crystal	space group	system	functional	remark	result	measured
C3GeNb3Sn	P3m1, #156	-	DFT (LDA)	doubtful: it includes the strain energy of another functional's geometry	ΔEf 0.3 eV per atom	-
antimony	P4/mmm, #123	-	SevenNet-0 (machine-learned potential)	-	mean atomic volume 30 Å3/atom	Sb (R-3m): volume = 29.99 Å³/atom (78 K, diffraction)
O9P2VZn2	I4cm, #108	-	DFT-r2SCAN	-	total magnetic moment per atom 0.1 μB per atom	-
Co3Fe	P4/mmm, #123	(100) in-plane biaxial strain of -1%	PET-OMat-S (machine-learned potential)	-	total energy per atom referenced to zero strain 2.275 meV/atom; mean in-plane stress (negative in compression) -3.292 GPa	-
MoNbSe8W2	P3m1, #156	pressurized to 4 GPa	PBE+D3(BJ)	-	mean atomic volume 19 Å3/atom	-
rock-salt GaN	Fm-3m	+1.6% uniaxial strain along [111]	HSE06@PBE	-	calculated min. direct gap 3.187 eV	unstrained GaN (wurtzite, P63mc): band gap = 3.45 eV (298 K)
NbAlB4	Pmmm	-	PBE+SOC	-	density of states within about 0.2 eV of the Fermi energy 0.223 states/eV per atom	-
wurtzite aluminum arsenide	-	-	PW91	-	bulk modulus B 68 GPa	AlAs (zincblende, F-43m): bulk modulus = 77 GPa
columbite-type magnesium niobate	-	-	DFT-PBEsol	-	hole effective mass mh* harmonically averaged over directions 2.146 m₀	-
HfMgZn4	Pmma	+0.75% biaxial strain in the (001) plane	DFT-PBE	-	a-axis length 5.298 angstrom; unit-cell edge length b 5.224 angstrom; c 7.258 angstrom; density 7.676 g cm⁻³; average nearest-neighbor distance ⟨dNN⟩ 2.716 angstrom; shortest Hf–neighbor distance in the first coordination shell 2.949 angstrom	-
CsCl-type CsAu	Pm-3m	-1.2% uniaxial strain along [001]	DFT-PBE	-	hole effective mass mh* harmonically averaged over directions 0.227 m₀; total energy per atom referenced to zero strain 0.302 meV/atom; axial stress under uniaxial loading (tensile positive) -0.191 GPa	-
rock-salt lanthanum antimonide	Fm-3m, #225	-	DFT-r2SCAN	-	mean atomic volume 35 Å3/atom	volume = 34.17 Å³/atom (diffraction)